Computed values

With PET-OMat-S (machine-learned potential), we obtain for cubic strontium tin oxide (Pm$\bar{3}$m, no. 221) a longitudinal wave velocity of the polycrystalline aggregate of 6.513 km s⁻¹, a shear sound speed (polycrystalline) of 3.777 km s⁻¹ and a Debye temperature Θ$_D$ from the average sound velocity of 519.0 K.
Experimentally, Sb2Se3 (Pnma) has a band gap of 1.2 eV (orthorhombic, 0 K, approximate). Calculations on orthorhombic diantimony triselenide (Pnma, no. 62) with PBE+D3(BJ) yield a calculated band-gap energy of 0.80 eV.
Calculations on cubic Ga$_4$Sb$_3$As (P$\bar{4}$3m, no. 215) with PBE yield an atomic volume of 28.4 Å³/atom.
With PBEsol, we obtain for monoclinic zinc metasilicate (C2/m, no. 12) (remark: doubtful) a direction-averaged hole mass m$_h$ (harmonic mean) of 1.174 mₑ.
With PBE+D3(BJ), we obtain for a 2D slab of monoclinic Sn$_2$GeS$_2$Se$_4$ (Cm, no. 8) (1 layer) (remark: doubtful) an ionization potential of 5.73 eV.
Calculations on the (110) surface of rutile GeO2 (P42/mnm) (12.5 Å film) with LDA yield a conduction band minimum below the vacuum level of 6.85 eV.
With LDA, we obtain for a 2D slab of monoclinic TaNbS$_2$Se$_2$ (C2/m, no. 12) (1 layer) (remark: doubtful: it includes the strain energy of another functional's geometry) an E$_f$ of -0.95 eV per atom.
With PBE, we obtain for a neutral Cu vacancy (V$_{\mathrm{Cu}}$) in tetragonal IrCuAl$_4$ (I422, no. 97) (24-atom cell) an electronic DOS in a window of about ±0.4 eV centered on the Fermi energy of 0.417 states/eV per atom.
With PBE+D4, we obtain for a (11$\bar{2}$0)-oriented rhombohedral In$_2$PSb surface (R$\bar{3}$m, no. 166) (6.0 Å film) a WF of 4.18 eV.
With PBEsol, we obtain for a neutral Ge vacancy (site 1 of 5) in Ge5Si7 (P3m1) (36-atom cell) an average outward displacement of the defect's nearest neighbors of -0.417 Å and a max. displacement of host atoms of 0.464 Å.
Calculations on a substitutional Cd impurity at the Al site (Cd$_{\mathrm{Al}}$) (next to 4 As) in monoclinic Ga$_2$Al$_2$SbAs$_3$ (C2, no. 5) (1 in 12) with r2SCAN (remark: doubtful: it includes the strain energy of another functional's geometry) yield an energy of substitution of 1.10 eV.
Calculations on a (11$\bar{2}$0)-oriented rhombohedral IrPd surface (R$\bar{3}$m, no. 166) (8.2 Å film) with PET-OMat-S (machine-learned potential) yield a specific surface energy of 2.06 J m-2.
Calculations on ScSbSe2Te (R3m) with LDA yield a m$_e$* of 0.58 mₑ.
In experiments on bulk Hg0.8Cd0.2Te (alloy, F-43m), the band gap is 0.16 eV (298 K, optical absorption). Calculations on a (11$\bar{2}$0)-oriented rhombohedral CdHg$_4$Te$_5$ surface (R3m, no. 160) (6.9 Å film) with LDA yield a calculated band-gap energy of 1.00 eV.
With PBEsol, we obtain for a neutral Si vacancy (site 2 of 2) in Pt2Si (P31m) (27-atom cell) an electronic DOS in a window of about ±0.4 eV centered on the Fermi energy of 0.412 states/eV per atom.
As measured, CdS (P63mc) has an electron affinity of 4.8 eV (single crystal, photoemission). Calculations on the (10-10) surface of wurtzite CdS (P63mc) (7.3 Å film) with PBE0@PBE yield a conduction band minimum below the vacuum level of 3.84 eV.
When Al (Fm-3m) is measured, the mean surface energy is 1.08 J/m² (solid at melting point). With LDA, we obtain for the (111) surface of Al (Fm-3m) (9.3 Å film) (remark: doubtful: it includes the strain energy of another functional's geometry) a specific surface energy of 1.02 J m-2.
Calculations on Bi5SbTe9 (Cm) with PBE+D3(BJ) yield an a-axis length of 7.553 Å, a b of 13.08 Å, a c-axis length of 10.38 Å, a ρ$_{calc}$ of 7.726 g/cm³, an average distance from each atom to its closest neighbor of 3.069 Å and a lattice angle β of the conventional cell of 104.0 °.
Calculations on a 2D slab of monoclinic Sn$_2$PtS$_3$Se$_3$ (Cm, no. 8) (2 layers) with LDA (remark: doubtful) yield an ionization potential of 5.87 eV.
Calculations on monoclinic Al$_5$Ga$_3$PAs$_7$ (Cm, no. 8) with revPBE yield an atomic volume of 23.8 Å³/atom.
With PBEsol, we obtain for a substitutional Hf impurity at the Ti site (Hf$_{\mathrm{Ti}}$) in tetragonal BaTi$_2$As$_2$O (P4/mmm, no. 123) (1 in 8) an a-axis length of 4.042 Å, a c-axis length of 7.264 Å, a mean dopant–neighbour distance over the 2 closest atoms of 2.071 Å and a lattice volume change on a per-atom basis of 1.801 %.
Calculations on a (110)-cut slab of SnSeS (about 8 Å thick ({100} on the underlying cubic axes)) with PBEsol yield an a-axis length of 7.482 Å, a b of 7.482 Å, an average distance from each atom to its closest neighbor of 2.557 Å and a vertical distance between the top and bottom atoms of 5.956 Å.
With HSE06, we obtain for tetragonal KAgTe (P4/nmm, no. 129) a calculated minimum direct band gap of 1.632 eV.
When undoped B6P (boron carbide type, R-3m) is measured, the band gap is 3.3 eV (300 K, indirect, E perpendicular to c, optical absorption). Calculations on a neutral B vacancy (V$_{\mathrm{B}}$) (next to 6 B) in rhombohedral boron subphosphide (R$\bar{3}$m, no. 166) (28-atom cell) with r2SCAN yield a calculated maximum bandgap in the neighbourhood of the Fermi energy of 0.737 eV and a calculated energy of the lowest unoccupied state relative to the highest occupied state of 0.000 eV.
Calculations on P substituting for C (4-fold site) in InAl3C3 (P-6m2) (1 in 12) with LDA yield an electronic DOS in a window of about ±0.4 eV centered on the Fermi energy of 0.236 states/eV per atom.
Calculations on a (11$\bar{2}$0)-oriented rhombohedral InGaPAs surface (R3m, no. 160) (8.3 Å film) with PBE yield an ionization potential of 5.12 eV.
In the lab, SnS1.25Se0.75 (alloy, P-3m1) shows an optical gap of 1.71 eV (300 K, piezoreflectance). With PBE+D3(BJ)+SOC, we obtain for monoclinic Sn$_4$S$_5$Se$_3$ (Pm, no. 6) a calculated minimum direct band gap of 0.809 eV.
With EAM (force field), we obtain for tetragonal Ta$_8$CoNi$_3$ (P422, no. 89) an atomic volume of 15.5 Å³/atom.
Calculations on monoclinic TaNbN$_2$ (C2, no. 5) with PET-OMat-S (machine-learned potential) yield an E$_f$ of -1.12 eV per atom.
Calculations on a (100)-cut slab of indium monobismuthide (about 10 Å thick, with As for the outermost Bi) with PBEsol+D3(BJ) yield a WF of 4.32 eV.
Calculations on a (11$\bar{2}$0)-cut slab of RbSrCO$_3$F (about 8 Å thick, with Se for the outermost O) with HSE06@PBE yield an ionization potential of 5.64 eV.
With LDA, we obtain for a substitutional Hf impurity at the In site (Hf$_{\mathrm{In}}$) (site 1 of 2) in trigonal In$_2$AlP$_3$ (P3m1, no. 156) (1 in 8) (remark: doubtful: the moment doesn't fit the electron count, so bands are partly filled on this k-mesh) a calculated maximum bandgap in the neighbourhood of the Fermi energy of 1.104 eV and a calculated energy of the lowest unoccupied state relative to the highest occupied state of 0.000 eV.